DFT results

Calculations on SrRuO3 [Pnma] with DFT-r2SCAN yield an average linear thermal expansion coefficient at 100 K of 3.5 ppm/K, an average linear thermal expansion coefficient at 200 K of 6.7 ppm/K, an average linear thermal expansion coefficient at 300 K of 8.3 ppm/K, an average linear thermal expansion coefficient at 400 K of 9.2 ppm/K, an average linear thermal expansion coefficient at 500 K of 9.6 ppm/K and an average linear thermal expansion coefficient at 700 K of 10.1 ppm/K. In the lab, it shows a linear thermal expansion coefficient of 10.3 10⁻⁶/K (mean coefficient, undoped, dilatometry and HT-XRD).
Calculations on zinc-blende boron phosphide with DFT-r2SCAN yield an average linear thermal expansion coefficient at 100 K of 0.3 ppm/K, an average linear thermal expansion coefficient at 200 K of 1.7 ppm/K, an average linear thermal expansion coefficient at 300 K of 3.1 ppm/K, an average linear thermal expansion coefficient at 400 K of 4.2 ppm/K, an average linear thermal expansion coefficient at 500 K of 4.8 ppm/K and an average linear thermal expansion coefficient at 700 K of 5.5 ppm/K. Experiment gives BP (F-43m) a linear thermal expansion coefficient of 3.2 10⁻⁶/K (zinc blende, 300 K, single-crystal XRD plus neutron powder diffraction).
With r2SCAN+U, we obtain for spinel MnFe2O4 [Fd-3m] an average linear thermal expansion coefficient at 100 K of 1.5 ppm/K, an average linear thermal expansion coefficient at 200 K of 4.7 ppm/K, an average linear thermal expansion coefficient at 300 K of 6.4 ppm/K, an average linear thermal expansion coefficient at 400 K of 7.2 ppm/K, an average linear thermal expansion coefficient at 500 K of 7.6 ppm/K and an average linear thermal expansion coefficient at 700 K of 8.0 ppm/K. Measurements on it find a linear thermal expansion coefficient of 12.5 10⁻⁶/K (298 to 1073 K).
Calculations on Sc5Ti3N8 [R-3m] with DFT-r2SCAN yield an average linear thermal expansion coefficient at 1000 K of 9.8 ppm/K and an average linear thermal expansion coefficient at 1300 K of 9.9 ppm/K.
With DFT-r2SCAN, we obtain for hexagonal zirconium monoxide an average linear thermal expansion coefficient at 1000 K of 8.0 ppm/K and an average linear thermal expansion coefficient at 1300 K of 8.1 ppm/K.
With DFT-r2SCAN, we obtain for shandite Co3In2S2 an average linear thermal expansion coefficient at 100 K of 10.0 ppm/K, an average linear thermal expansion coefficient at 200 K of 13.8 ppm/K, an average linear thermal expansion coefficient at 300 K of 14.9 ppm/K, an average linear thermal expansion coefficient at 400 K of 15.4 ppm/K, an average linear thermal expansion coefficient at 500 K of 15.6 ppm/K and an average linear thermal expansion coefficient at 700 K of 15.9 ppm/K.
Calculations on Zn4BeS5 [I-4m2] with DFT-r2SCAN yield an average linear thermal expansion coefficient at 200 K of 5.7 ppm/K, an average linear thermal expansion coefficient at 300 K of 7.2 ppm/K, an average linear thermal expansion coefficient at 400 K of 7.8 ppm/K, an average linear thermal expansion coefficient at 500 K of 8.2 ppm/K, an average linear thermal expansion coefficient at 700 K of 8.5 ppm/K and an average linear thermal expansion coefficient at 1000 K of 8.7 ppm/K.
With DFT-r2SCAN, we obtain for Ag3O [P-31m] an average linear thermal expansion coefficient at 100 K of 11.3 ppm/K, an average linear thermal expansion coefficient at 200 K of 15.0 ppm/K, an average linear thermal expansion coefficient at 300 K of 16.1 ppm/K, an average linear thermal expansion coefficient at 400 K of 16.5 ppm/K, an average linear thermal expansion coefficient at 500 K of 16.7 ppm/K and an average linear thermal expansion coefficient at 700 K of 16.9 ppm/K.